Computed values

When L12 Fe₃Ni is calculated with MEAM (force field), the volume is 11.7 Å³ per atom. We ran DFT (PBE) on the (010) face of SrF₂ in Pnma (t_film = 5.7 Å) and found that its ionization energy is 7.39 eV. When SrF2 (Fm-3m) is measured, the ionisation energy is 10.96 eV (printed as work function, Fermi energy plus half the gap). When a Sn atom occupying a Ga lattice site (Sn(Ga)) (next to 1 As and 3 Sb) in Ga₃AsSb₂ in P3m1 (1 in every 12 substituted) is calculated with DFT (PBEsol), the density of states within about 0.4 eV of the Fermi level is 0.129 states/eV per atom. When a neutral In interstitial (Inᵢ) in alpha′-Ag₃In (cell size N_atoms = 32) is calculated with vdW-DF, the density of states within about 0.4 eV of the Fermi level is 0.294 states/eV per atom. We ran HSE06 hybrid DFT on CdZnSe₂ in Pmn2₁ and found that its calculated band gap is 1.71 eV. When CdZnSe2 (alloy, F-43m) is measured, the band gap is 2.1 eV (experimental value quoted from Adachi's 2009 compilation). When the (010) face of CuAl₇ in Cmmm (t_film = 5.8 Å) is calculated with DFT (PBE), the mean distance to the nearest neighbour is 2.675 Å, the distance between the film's outermost nuclei is 5.484 Å and the shortest distance between two atoms is 2.636 Å. When the (100) face of TiTaSi₂ in Immm (t_film = 7.1 Å) is calculated with PET-OMat-S (machine-learned potential), the surface energy is 1.82 J/m². When a neutral H interstitial (Hᵢ) in bcc Li (54-site supercell, all Δμ = 0 relative to the elemental phases) is calculated with r2SCAN meta-GGA, the formation energy is -0.55 eV. When a Cl atom occupying an O lattice site (Cl(O)) (4-fold site) in Na₄SeSO₈ in F222 (1 in every 16 substituted) is calculated with r2SCAN+D3(BJ)-ATM, the net spin moment of the cell is 1 μB and the largest spin moment on one atom is 0.216 μB. We ran revPBE on the (100) surface of Mg2SnSiN4 in I-4 (11.8 Å film) (remark: doubtful: it includes the strain energy of another functional's geometry) and found that its surface energy is 2.63 J/m². We ran rSCAN on the (001) face of LiH in Fm3̄m (t_film = 10.1 Å) and found that its calculated smallest direct gap is 3.334 eV. We ran r2SCAN meta-GGA on Ta₂C in Fd3̄m and found that its formation energy is -0.54 eV per atom. In the lab, Ta2C (P-3m1) shows a formation enthalpy of -210 kJ/mol (298.15 K). We ran PET-OMat-S (machine-learned potential) on SiGe₃ in Imm2 and found that its volume is 22.9 Å³ per atom. When CdZn3S3O in Amm2 is calculated with SevenNet-l3i5 (machine-learned potential), the shear modulus (Hill average) is 16.64 GPa, the Young's modulus (Hill average) is 45.80 GPa, the highest zone-centre vibration of the computed cell is 372.2 cm⁻¹ and the energy of mixing from CdZn3O4 and CdZn3S4 in the Amm2 structure is 96.60 meV/atom. When the (100) face of MnP-type IrSi in Pnma (t_film = 8.3 Å) is calculated with DFT (PBEsol), the mean distance to the nearest neighbour is 2.382 Å, the distance between the film's outermost nuclei is 7.253 Å and the shortest distance between two atoms is 2.355 Å. We ran DFT (PBEsol) on Ga2AlAs2Sb in Imm2 and found that its electron effective mass is 0.04 electron masses.